Computed values

## GaSb (Pa-3)
DFT-PBEsol results
volume per atom: 26.0 Å3/atom

## CaInSn (P63/mmc), at 1 GPa
DFT-HSE06 results
volume per atom: 26.4 Å3/atom

## SrHg₂InBi (C2/m, monoclinic)
HSEsol results
calculated energy band gap: 0.00 eV

## Sn₄Hg₂S₃Te₃ (Pm, monoclinic), at 3 gigapascals
DFT-PBEsol results
remark: doubtful: the gap is so narrow that the bands may be inverted
conduction-band effective mass: 0.15 mₑ

## SnVF₅ (Immm, orthorhombic), spin polarization neglected
DFT-r2SCAN results
DOS near E_F (about ±0.4 eV): 0.935 states/eV per atom

## Mo₂S₃ (molybdenum sesquisulfide) (P2₁/m, monoclinic)
PET-MAD-S 1.6 (machine-learned potential) results
volume per atom: 16.7 Å3/atom
experimental value: volume 16.48 Å³/atom (diffraction)

## CsRbAgBi (Amm2)
DFT-r2SCAN results
volume per atom: 42.4 Å3/atom

## Ni₅Sn (Cmmm, orthorhombic)
r²SCAN-L results
DOS near E_F (about ±0.2 eV): 1.413 states/eV per atom

## Cs2NaNF6 (Fm-3m)
DFT-HSE06 results
formation energy: -1.42 eV/atom

## GaSiO₃ (P3̄1m, trigonal)
DFT-HSE06 results
lattice constant a: 4.653 Å
cell parameter along the c axis: 6.105 Å
crystallographic density D_x: 4.230 g/cm³
mean nearest-neighbour (NN) spacing: 1.800 Å
d_min(Si–first shell): 1.773 Å
first-shell Si bond distance (max.): 1.773 Å

## BeTe (beryllium telluride) (F4̄3m, cubic), uniaxial [110] strain of -2.4%
DFT-r2SCAN results
reciprocal of the direction-averaged inverse hole effective mass: 0.285 mₑ
energy difference ΔE with respect to the unstrained lattice: 4.626 meV atom⁻¹
applied uniaxial stress (σ > 0 for tension): -2.785 GPa

## CrPd₃ (I4/mmm, tetragonal), -2.4% (001) biaxial strain
DFT-PBEsol results
DOS near E_F (about ±0.2 eV): 1.248 states/eV per atom
spin polarization around the Fermi energy: 56.77 %
largest local magnetic moment (spin contribution): 2.581 Bohr magnetons
magnetocrystalline anisotropy energy (positive for an easy axis): -0.041 meV atom⁻¹
magnetocrystalline anisotropy energy density (positive for an easy axis): -0.470 MJ/m³
m_L (most magnetic element): 0.029 Bohr magnetons

## Rh3Ni3Cu (Cm)
SevenNet-l3i5 (machine-learned potential) results
bulk modulus B_0: 207 GPa

## Ca₃Au₂Hg₂Sb₄ (P3̄m1, trigonal)
DFT-r2SCAN results
volume per atom: 27.2 Å3/atom

## Cu₁₂Zn₃Sn (P4/mmm, tetragonal), at 4 gigapascals
DFT-r2SCAN results
ΔV/V_0: -2.598 %

## PbSnS₂ (Amm2, orthorhombic), +1% (001) biaxial strain
rVV10 results
volume per atom: 26.5 Å3/atom